Calculated properties

Calculations on stannite copper manganese tin sulfide (+0.5% [001] uniaxial strain) with DFT-PBEsol yield a unit-cell parameter a of 5.408 Å, a c-axis length of 10.74 Å, a crystal density of 4.537 g/cc, a mean nearest-neighbour distance of 2.307 Å, a shortest Cu–X distance (X in the first shell) of 2.275 Å and a longest Cu bond length in the first coordination shell of 2.275 Å. When unstrained Cu2MnSnS4 (tetragonal, I-42m) is measured, the density is 4.38 g/cm³. When unstrained Cu2MnSnS4 (I-42m) is measured, a = 5.517, c = 10.806 Å (single crystal, 300 K, single-crystal neutron diffraction).